Simulation summary

Q: What does r2SCAN meta-GGA give for ScNi2TaO6 (space group R3) (remark: doubtful)?
A: The harmonic mean of the directional hole effective masses is 3.796 m0.

Task: estimate the WC result for Zr3NbAl2C2 (space group P3m1).
Answer: density of electronic states g(E) within roughly 0.2 eV on either side of the Fermi level 0.377 states/eV per atom

Task: estimate the PET-OMat-S (machine-learned potential) result for Al2B3N3P2 (space group I-4m2) (remark: without LO-TO splitting).
Answer: top zone-centre optical mode 948 cm⁻¹

Task: estimate the WC result for CsHAs2MoO9 (space group P21/c) (remark: doubtful: it includes the strain energy of another functional's geometry).
Answer: formation energy per atom -1.48 eV per atom

Task: estimate the MGGAC result for AgH2OCl (space group Pmma).
Answer: me* 0.40 m0

Q: What does HSE06+D3(BJ) give for C2H6Se6 (space group P21/c)?
A: The me* is 1.46 m0.

Q: What does HSE06+D3 give for rhombohedral S (-2.25% (11-20) biaxial strain)?
A: The mass density is 2.118 g cm⁻³, the mean distance to the closest neighbouring atom is 2.043 angstrom, the distance from sulfur to the closest atom in its first coordination shell is 2.043 angstrom and the largest S–ligand distance in the first coordination shell is 2.044 angstrom.
As measured, unstrained S (epsilon rhombohedral (S6 rings), R-3) has a density of 2.14 g/cm³.

Q: What does r2SCAN meta-GGA give for Ce2CuRuSi2 (space group P-4m2) (remark: doubtful: the cell isn't fully relaxed)?
A: The mean atomic volume is 19.8 Å³ per atom.

Task: estimate the r2SCAN meta-GGA result for NbIrAgAl (space group P42/mmc).
Answer: mean atomic volume 15.9 Å³ per atom

Task: estimate the DFT (PBEsol) result for NiCo2Cu2Al (space group Imm2).
Answer: density of electronic states g(E) within roughly 0.2 eV on either side of the Fermi level 0.910 states/eV per atom, spin polarization around the Fermi energy -49.17 % and maximum site-projected spin moment 1.390 μB

Q: What does GAM give for CH6BF4N3 (space group R3m) (under 2 GPa pressure)?
A: The harmonic mean of the directional hole effective masses is 3.314 m0.

Q: What does PBEsol+D3(BJ) give for C2H6N4Se2 (space group P21/c) (remark: doubtful)?
A: The me* is 3.94 m0.

Task: estimate the DFT (PBEsol) result for ordered Mg0.2Cd0.8S0.6Te0.4 (space group R3m) (under uniaxial strain of +1.5% in the [0001] direction) (remark: doubtful: the gap is so narrow that the bands may be crossed or inverted).
Answer: theoretical bandgap energy 0.03 eV

Task: estimate the r2SCAN meta-GGA result for MgPb5Se6 (space group R32).
Answer: harmonic mean of the directional hole effective masses 0.262 m0

Q: What does r2SCAN meta-GGA give for CoPt2Pd5 (space group I4/mmm) (AFM, alternating (101) planes) (remark: doubtful: the cells may be in different spin or electronic states, so their differences needn't come from the stated change)?
A: The density of electronic states g(E) within roughly 0.4 eV on either side of the Fermi level is 1.247 states/eV per atom.

Q: What does HSE06 hybrid DFT give for YCu2Sn2 (space group P4/nmm) (+2% (001) biaxial strain)?
A: The mean atomic volume is 20.8 Å³ per atom.

Q: What does SevenNet-l3i5 (machine-learned potential) give for CsTlRuH6 (space group F-43m) (remark: without LO-TO splitting)?
A: The top zone-centre optical mode is 1822 cm⁻¹.

Q: What does r2SCAN+D3(BJ) give for C14H8Se2 (space group P21/c)?
A: The theoretical smallest direct gap is 2.560 eV.

Q: What does PBEsol+DMFT give for Sr2CoZnO2Se2 (space group P3m1)?
A: The largest screened d-shell local moment in the paramagnetic phase is 2.825 μB and the maximum short-time (τ = 0) d-shell moment is 2.860 μB.

Task: estimate the r2SCAN+D3(BJ) result for ordered Hf0.5Zr0.5SeTe (space group C2/m).
Answer: mean atomic volume 28.6 Å³ per atom

Q: What does r2SCAN meta-GGA give for Pd8Mn (space group I4/mmm)?
A: The transverse elastic wave velocity in the polycrystal is 2.364 km s⁻¹ and the Debye temperature (elastic) is 321.1 K.

Q: What does HSE12s give for Ni2AuCuSn4 (space group P-31m)?
A: The theoretical bandgap energy is 0.00 eV.

Task: estimate the GAM result for Na2UO4 (space group Cmmm).
Answer: formation energy per atom -2.31 eV per atom
When Na2UO4 (rhomb) is measured, the formation enthalpy is -1889.5 kJ/mol (298 K).

Task: estimate the MACE-MPA-0 (machine-learned potential) result for Cd2La3YO8 (space group Amm2).
Answer: formation energy per atom -2.56 eV per atom

Task: estimate the vdW-DF-cx result for beta-MoGe2 (space group I4/mmm) (under uniaxial strain of +3% in the [100] direction).
Answer: mean atomic volume 15.4 Å³ per atom
Measurements on unstrained MoGe2 (Pnma) find a volume of 15.65 Å³/atom (diffraction).

Task: estimate the SevenNet-l3i5 (machine-learned potential) result for Pb2ZrSnO6 (space group Pm) (+0.75% (001) biaxial strain).
Answer: strain energy per atom 1.025 meV/atom and mean in-plane normal stress in the tension-positive convention 1.482 GPa

Q: What does r2SCAN meta-GGA give for InVO4 (space group I41/a) (on the lattice of ScVO4)?
A: The theoretical bandgap energy is 2.09 eV.

Task: estimate the rev-vdW-DF2 result for TaS2 (space group P-6m2).
Answer: mean atomic volume 19.3 Å³ per atom
Experimentally, TaS2 (Fmm2) has a volume of 35.06 Å³/atom (diffraction).

Task: estimate the DFT (PBEsol) result for ordered Cd0.75Hg0.25S0.5Se0.5 (space group R3m).
Answer: polycrystalline shear modulus in the Voigt-Reuss-Hill approximation 15.95 GPa, VRH Young's modulus 43.73 GPa, elastic stiffness constant C11 83.11 GPa, elastic stiffness constant C12 45.28 GPa and elastic stiffness constant C13 40.29 GPa

Task: estimate the BLYP result for Al13C2 (space group R-3m).
Answer: mean atomic volume 21.5 Å³ per atom

Task: estimate the rev-vdW-DF2 result for paraguanajuatite (Bi2Se3) (under uniaxial strain of -1.5% in the [1-100] direction).
Answer: mean atomic volume 28.8 Å³ per atom
As measured, unstrained Bi2Se3 (R-3m) has a volume of 28.38 Å³/atom (diffraction).

Q: What does HSE06 hybrid DFT give for TaCrIrNi (space group Pmmm)?
A: The theoretical bandgap energy is 0.00 eV.